DFT results

r2SCAN predicts that substitutional mercury on the lithium site in Li3PO4 [P-43n, #218] (1 of 12 replaced) has a net spin moment of the cell of 1 μB and a largest spin moment on one atom of 0.421 μB. PBE+D3(BJ) gives In5P2As3(11-20) surface [R3m, #160] (d_slab = 8.6 Å) (remark: doubtful: it includes the strain energy of another functional's geometry) a surface energy of 0.7 J/m2. PBE predicts that the (100) surface of NbW [Cmmm] (6.5 Å film) has a mean distance to the nearest neighbour of 2.663 Å, a distance between the film's outermost nuclei of 4.788 Å and a shortest distance between two atoms of 2.627 Å. PET-OMat-S (machine-learned potential) predicts that Ti3Co2NiSi3 [Amm2, #38] has a shear modulus (Hill average) of 88.99 GPa and a Young's modulus (Hill average) of 228.1 GPa. PBEsol gives the (001) surface of Hf3C2N [Immm] (4.8 Å film) a density of states within about 0.2 eV of the Fermi level of 0.623 states/eV per atom. r2SCAN gives ScIn2Cu3O6 [C2/m, #12] a volume of 13 Å³/atom. r2SCAN+rVV10 predicts that substitutional phosphorus on the sulfur site (4-fold site) in PbSbS2Br [C2/m, #12] (1 of 12 replaced) has a substitution energy of 1.9 eV. revPBE predicts that a neutral Ga-on-P antisite in GaAlP2 [P-4m2] (32-atom cell) (remark: doubtful: the moment doesn't fit the electron count, so bands are partly filled on this k-mesh) has a net spin moment of the cell of 0.888 μB and a largest spin moment on one atom of 0.124 μB. r2SCAN predicts that Zn3CdTe2Se2 [Cmm2, #35] has a lattice constant a of 8.481 Å, a lattice constant b of 8.533 Å and a lattice constant c of 5.988 Å. HSE06 gives YInAl2N4(11-20) surface [R3m, #160] (d_slab = 7.8 Å) an ionization potential of 4.5 eV. PBEsol predicts that Ga2Al2Sb3As [P3m1, #156] has a formation energy of -0.2 eV/atom. PBEsol gives Co3Au [Pm-3m] (remark: doubtful: it includes the strain energy of another functional's geometry) an energy of mixing from Au and Co in the Fm-3m structure of 289.9 meV/atom. SevenNet-0 (machine-learned potential) predicts that Co3NiPd4 [R-3m] has a shear modulus (Hill average) of 57.88 GPa, a Young's modulus (Hill average) of 155.4 GPa, an elastic constant C11 of 252.2 GPa, an elastic constant C12 of 111.8 GPa, an elastic constant C13 of 107.0 GPa and an elastic constant C33 of 337.2 GPa. PBEsol predicts that substitutional bismuth on the germanium site (site 3 of 3) in SnSi4C2Ge3 [Cm, #8] (1 of 9 replaced) has a substitution energy of 1.6 eV. PBE predicts that B31 NiSi(0 1 0) surface (d_slab = 10.2 Å) has a density of states within about 0.2 eV of the Fermi level of 0.364 states/eV per atom. HSE06@PBE gives low cristobalite (SiO2) a calculated widest gap near the Fermi level of 7.324 eV and a calculated gap between filled and empty levels of 7.324 eV. When SiO2 (phase not stated) is measured, the band gap is 9.0 eV (indirect). PBE predicts that C54-TiSi2(0 0 1) surface (d_slab = 17.0 Å) (remark: doubtful: it includes the strain energy of another functional's geometry) has a surface energy of 1.9 J/m2. PET-OMAD-S (machine-learned potential) gives Na6AsPSe8 [P-4] a shear modulus (Hill average) of 9.25 GPa, a Young's modulus (Hill average) of 24.21 GPa, a highest zone-centre vibration of the computed cell of 412.8 cm⁻¹ and an energy of mixing from Na3AsSe4 and Na3PSe4 in the P-421c structure of -0.443 meV/atom. BLYP predicts that Sb substituting for Ge (site 1 of 5) in SnGe [Cm] (1 in 15) (remark: doubtful: it includes the strain energy of another functional's geometry) has a substitution energy of 0.0 eV. PBE0@PBE gives Al4GeO8(0 0 1) surface [C2/m, #12] (d_slab = 22.7 Å) a calculated band gap of 4.7 eV. LDA gives the (11-20) surface of Ba2PCl [R-3m] (9.1 Å film) a mean distance to the nearest neighbour of 3.015 Å, a distance between the film's outermost nuclei of 6.641 Å and a shortest distance between two atoms of 2.996 Å. vdW-DF-C09 gives a neutral As vacancy in Nb2CAs MAX phase [P63/mmc] (32-atom cell, from the pure elements) (remark: doubtful: it includes the strain energy of another functional's geometry) a formation energy of 2.8 eV. HSE06@PBE gives corundum-type Ga2O3(0001) surface (d_slab = 9.0 Å) an ionization potential of 8.2 eV. LDA gives zinc-blende GaAs a volume of 22 Å³/atom. Experimentally, it has a volume of 22.59 Å³/atom (diffraction).